Computed values

Al₃Tl₂P₃S₃ in Pm, no. 6
functional: TASK
mean electron mass: 0.43 m_e

Cu₇AgS₄ in Cm, no. 8
functional: rVV10
energy of formation: -0.08 eV/atom

Rb₂ScInI₄Br₂ in P1̄, no. 2
functional: GGA-PBEsol
energy of formation: -1.47 eV/atom

Li₅Ag₃ in Cmmm, no. 65
functional: r²SCAN
energy of formation: -0.14 eV/atom

CaScGa in P6₃/mmc, no. 194
functional: PET-OMat-S (machine-learned potential)
shear modulus (Hill average): 32.94 GPa
Young's modulus (Hill average): 79.52 GPa
elastic constant C11: 99.68 GPa
elastic constant C12: 37.68 GPa
elastic constant C13: 24.81 GPa
elastic constant C33: 55.32 GPa

InAl₃P₄ in Pmm2, no. 25, on the lattice of InAl3As4
functional: HISS
remark: without LO-TO splitting
top optical phonon: 403 cm-1

Sc₃NiCu₂ in Cmmm, no. 65
functional: r²SCAN
volume: 16.5 Å³/atom

CoB in I41/amd
functional: LDA (VWN)
calculated band gap: 0.00 eV
measured: CoB (Pnma): band gap 0 eV (a metal, no gap)

orthorhombic BaSi2 in Pnma, +1.5% uniaxial strain along [001]
functional: AM05
calculated band gap: 0.81 eV
measured: unstrained BaSi2 (orthorhombic BaSi2 type, Pnma): band gap 1.3 eV (300 K, indirect)

MgLiCuZn in F4̄3m, no. 216
functional: PET-MAD-S 1.6 (machine-learned potential)
lowest optical phonon at the zone centre (negative if imaginary): 86.94 cm⁻¹

MgZrZn in P4/nmm, no. 129
functional: r2SCAN+SOC
density of states within about 0.4 eV of the Fermi level: 0.544 states/eV per atom

Zr₄Cu₃PdAl₄ in P2/m, no. 10
functional: GGA-PBEsol
remark: doubtful: the cells may be in different spin or electronic states, so their differences needn't come from the stated change
energy of mixing from ZrCuAl and ZrPdAl in the Imma structure: 0.848 meV/atom

RbCdTlCl6 in P312
functional: DFT-LDA
remark: doubtful: it relaxed to a cell whose proportions differ from the given one's by over 8%; without LO-TO splitting
top optical phonon: 252 cm-1

Sc2YAlO6 in R-3
functional: GGA-PBEsol
elastic constant C33: 232.2 GPa
elastic constant C44: 59.43 GPa
Poisson's ratio (Hill average): 0.273
longitudinal speed of sound in a polycrystal: 7.899 km/s
transverse speed of sound in a polycrystal: 4.411 km/s
elastic Debye temperature: 644.7 K

Y₃PdZn₂ in P4/mmm, no. 123
functional: r²SCAN
lattice constant a: 3.546 Å
lattice constant c: 10.57 Å
density: 6.293 g/cm³
mean distance to the nearest neighbour: 3.048 Å

BaAu3In in I4mm
functional: HSE
density of states within about 0.2 eV of the Fermi level: 0.328 states/eV per atom

BaCuGa₃ in I4mm, no. 107
functional: PET-OMat-S (machine-learned potential)
bulk modulus: 50 GPa

Mg₄P₆As₁₂S in I4̄3m, no. 217
functional: MACE-MPA-0 (machine-learned potential)
lowest optical phonon at the zone centre (negative if imaginary): -25.82 cm⁻¹

Lu₃GaSiGe₃O₁₄ in C2/m, no. 12
functional: r²SCAN
remark: doubtful: the cell and its end members may not have kept one structure
energy of mixing from Lu4SiGe3O14 and Ga4SiGe3O14 in the R-3m structure: -12.00 meV/atom

Cs₂Cd₂SSe₂ in C2/m, no. 12, +1% biaxial strain in the (100) plane
functional: r²SCAN
remark: without LO-TO splitting
top optical phonon: 333 cm-1

NaNCO in R3m, at 7.5 GPa
functional: r2SCAN+rVV10
volume: 11.4 Å³/atom
measured: NaNCO (R3m) at ambient pressure: volume 13.93 Å³/atom (diffraction)

Ti₆Cd₂Cu in Fmmm, no. 69, +1.5% uniaxial strain along [010]
functional: PET-MAD-S 1.6 (machine-learned potential)
remark: without LO-TO splitting
top optical phonon: 269 cm-1

IrIn₂ in P4/mmm, no. 123
functional: r2SCAN-L
density of states within about 0.2 eV of the Fermi level: 0.289 states/eV per atom
mean Fermi velocity: 7.988 10⁵ m/s

AlAg in Pmmn, no. 59
functional: DFT-LDA
volume: 15.7 Å³/atom
measured: AlAg (R-3m): volume 17.18 Å³/atom (diffraction)

AsSBr in P6₃mc, no. 186
functional: rMS-RPBEl
mean electron mass: 0.93 m_e

CaLaNi₂As₂ in P3̄m1, no. 164
functional: r²SCAN
density of states within about 0.2 eV of the Fermi level: 0.377 states/eV per atom
Drude plasma energy (mean over directions): 3.334 eV
Drude plasma energy (in the basal plane): 4.065 eV
Drude plasma energy (along c): 0.540 eV
resistivity times mean free path, ρλ (mean over directions): 25.11 10⁻¹⁶ Ω m²
resistivity times mean free path, ρλ (in the basal plane): 16.87 10⁻¹⁶ Ω m²

In₆As₅N in P31m, no. 157, -1% biaxial strain in the (10-10) plane
functional: r²SCAN
lowest optical phonon at the zone centre (negative if imaginary): 44.56 cm⁻¹

TaNb₃Mo₄ in Pmmm, no. 47
functional: GGA-PBEsol
energy of formation: -0.15 eV/atom

Hg₂ZnSTe₂ in Cm, no. 8
functional: GGA-PBEsol
calculated band gap: 0.00 eV

Y₂GeMoO₈ in I4̄, no. 82
functional: MACE-MPA-0 (machine-learned potential)
highest zone-centre vibration of the computed cell: 847.5 cm⁻¹

Al₅AsSb₄ in R3m, no. 160, +1% uniaxial strain along [1-100]
functional: HSE
calculated band gap: 1.05 eV

Fe₂Pt in Cmmm, no. 65
functional: HISS
remark: doubtful: it relaxed to a cell whose proportions differ from the given one's by over 8%
density of states within about 0.2 eV of the Fermi level: 0.339 states/eV per atom
spin polarisation near the Fermi level: -47.53 %
largest spin moment on one atom: 3.478 μB